Calculated properties

Measurements on BN (F-43m) find a volume of 5.91 Å³/atom (diffraction).
Q: What does rev-vdW-DF2 give for BN (Fmm2)?
A: The mean atomic volume is 8.9 Å³/atom.

Q: What does LDA give for CdRbF3 (Pm-3m) (remark: doubtful)?
A: The mean atomic volume is 16.2 Å³/atom.

When NbN (Fm-3m) at ambient pressure is measured, the volume is 10.47 Å³/atom (diffraction).
Q: What does optB88-vdW give for rock salt NbN (P = 5 GPa)?
A: The mean atomic volume is 10.7 Å³/atom.

Task: estimate the PBE result for AlTi (P4/nmm).
Answer: mean atomic volume 16.5 Å³/atom

Task: estimate the PBEsol result for WHfO5 (Pmm2).
Answer: mean atomic volume 14.0 Å³/atom

Q: What does PBEsol give for Zn3S2Se (P3m1)?
A: The mean atomic volume is 20.3 Å³/atom.

In the lab, AlN (P63mc) shows a volume of 10.43 Å³/atom (diffraction).
Q: What does PET-OMAD-S (machine-learned potential) give for B1 AlN?
A: The mean atomic volume is 8.3 Å³/atom.

Task: estimate the MACE-MPA-0 (machine-learned potential) result for Sr3ReH7 (P63/mmc).
Answer: mean atomic volume 15.4 Å³/atom

Q: What does PBE+D3 give for wurtzite GaSb?
A: The mean atomic volume is 29.6 Å³/atom.

Q: What does PET-OMAD-S (machine-learned potential) give for ZnCdSSe (P3m1)?
A: The mean atomic volume is 23.5 Å³/atom.

As measured, unstrained SbI3 (R-3) has a volume of 42.20 Å³/atom (diffraction).
Q: What does PET-OMat-S+D3(BJ) (machine-learned potential) give for rhombohedral SbI3 (R-3) ((0001) biaxial strain, ε = +0.5%)?
A: The mean atomic volume is 40.7 Å³/atom.

Q: What does PET-OMAD-S (machine-learned potential) give for GaIn3O6 (R3) ((0001) biaxial strain, ε = -2%)?
A: The mean atomic volume is 11.7 Å³/atom.

Task: estimate the PET-OMAD-S (machine-learned potential) result for Ti2HfCN2 (Immm) (at 8 GPa).
Answer: mean atomic volume 10.0 Å³/atom

Task: estimate the PBE+U result for VCu3Rb2F10 (C2/m).
Answer: mean atomic volume 15.6 Å³/atom

Q: What does PBE+U give for Ni4MgLi3O8 (R-3m)?
A: The mean atomic volume is 8.9 Å³/atom.

Q: What does WC give for K2TaNbO6 (Fm-3m)?
A: The mean atomic volume is 12.7 Å³/atom.

Q: What does PET-MAD-S 1.6 (machine-learned potential) give for Rb2HfClI5 (I4mm) (at 2 GPa)?
A: The mean atomic volume is 36.9 Å³/atom.

In experiments on unstrained TiSi2 (Fddd), the volume is 14.14 Å³/atom (diffraction).
Q: What does MACE-MPA-0 (machine-learned potential) give for C54 TiSi2 (ε_[100] = +1.5%, uniaxial)?
A: The mean atomic volume is 14.1 Å³/atom.

Task: estimate the PET-OMat-S (machine-learned potential) result for In5Cl9 (R-3c) (at 6 GPa).
Answer: mean atomic volume 23.6 Å³/atom

Task: estimate the PBE result for SrBaTi2O6 (Amm2).
Answer: mean atomic volume 12.8 Å³/atom

Task: estimate the PBE result for SnGe (R-3m).
Answer: mean atomic volume 30.4 Å³/atom

When unstrained Na3Sb (P63/mmc) is measured, the volume is 29.48 Å³/atom (diffraction).
Q: What does PET-OMAD-S (machine-learned potential) give for hexagonal Na3Sb (P63/mmc) (+1.5% biaxial strain in the (0001) plane)?
A: The mean atomic volume is 29.7 Å³/atom.

In the lab, Ag2O (Pn-3m) shows a volume of 17.50 Å³/atom (diffraction).
Q: What does PBEsol give for anti-CdI2-type Ag2O?
A: The mean atomic volume is 13.7 Å³/atom.

Task: estimate the PBEsol result for AuCoVY (Amm2) (P = 5 GPa).
Answer: mean atomic volume 17.4 Å³/atom

Q: What does CHGNet 0.3.0 (machine-learned potential) give for GaAlN2 (Cm) (-1% biaxial strain in the (010) plane)?
A: The mean atomic volume is 11.1 Å³/atom.

Task: estimate the AM05 result for NbTaC2 (R-3m) (P = 3 GPa).
Answer: mean atomic volume 10.9 Å³/atom

Q: What does PET-MAD-S 1.6+D3(BJ) (machine-learned potential) give for MgSn5O6 (P4mm) (P = 4 GPa)?
A: The mean atomic volume is 15.5 Å³/atom.

Q: What does r2SCAN give for WBa3S6 (Fm-3m)?
A: The mean atomic volume is 29.0 Å³/atom.

Task: estimate the PBE result for ZrHf2Nb2N5 (Imm2).
Answer: mean atomic volume 11.5 Å³/atom

In experiments on La2MoO6 (I-42m), the volume is 14.85 Å³/atom (diffraction).
Q: What does PBEsol give for La2MoO6 (P-31m)?
A: The mean atomic volume is 14.4 Å³/atom.

Task: estimate the MEAM (force field) result for Al2Ni3Ti3 (Pm) (ε_[001] = +2%, uniaxial).
Answer: mean atomic volume 14.0 Å³/atom

Task: estimate the MACE-MPA-0+D3(BJ) (machine-learned potential) result for In2SeS (P2/m).
Answer: mean atomic volume 24.6 Å³/atom